First-principles data

## Ga2LaMg5 (#38)
r2SCAN+rVV10 results
mass per unit volume: 3.64 g/cm^3
signed distance to the hull of all other phases (positive above): 131 meV atom⁻¹
atomization energy per atom: 2.62 eV/atom
density of states at the Fermi energy: 0.39 per eV per atom

## LiNdO4Ti (#129)
HSE06 hybrid DFT results
remark: 4f levels left out
calculated bandgap energy: 4.07 eV

## Hf3N4Zr2 (31-2) surface (#12)
r2SCAN meta-GGA results
remark: on (31−2), next to Hf
r2SCAN activation energy for dissociation of adsorbed H2: 0.41 eV
Ea(H2(g) dissociative adsorption, r2SCAN): 0.16 eV
energy of the H2 dissociation transition state with the r2SCAN functional: 0.16 eV

## MAX-phase AlCCr2
r2SCAN, Reuss's bound at 300 K results
bulk modulus (Reuss bound) at 300 K calculated with r²SCAN: 152.7 GPa
lab value: bulk modulus 165 GPa (powder, synchrotron X-ray diffraction in diamond-anvil cell)

## N4ScZr3 (#221), O_i
DFT (PBEsol) results
binding energy of an extra oxygen atom to the host lattice: 0.45 eV
ΔV_rel(O_i): 10.7 Å³
change in total magnetic moment of the cell on adding one O atom: 0.00 Bohr magnetons

## As4CdIn4Se (#160)
r2SCAN meta-GGA results
average volume per atom: 28.6 Å³ per atom

## LaPtGe (I41md)
DFT (PBEsol) results
bulk modulus: 111 GPa
lab value: bulk modulus 144 GPa (tetragonal, non-centrosymmetric ordered alpha-ThSi2 type, 300 K, high-pressure synchrotron powder XRD)

## AsN3Zn2 (110) surface (#36)
r2SCAN meta-GGA results
surface energy σ: 1.60 J m⁻²

## CSn3Zr5 (11-22) surface (#193)
DFT (PBEsol) results
surface energy σ: 1.76 J m⁻²

## Ba8Bi8In8O48Sr7V (#1)
DFT (PBEsol) results
heat of formation: -1.97 eV/atom

## inverse spinel Ga2MgO4 (#91)
r2SCAN meta-GGA results
heat of formation: -2.39 eV/atom

## Mn2O4Ti (#95)
r2SCAN+U results
largest local moment: 4.19 Bohr magnetons
volume magnetization μ0M: 0.00 T
E(lowest non-FM order) − E(FM): -42 meV per magnetic atom
lab value: ordered moment 4.8 μB (α, for Mn, Mn II and Mn III sites, neutron diffraction); Mn2O4Ti (inverse spinel, Fd-3m): saturation moment per atom 0.071 μB (0 K)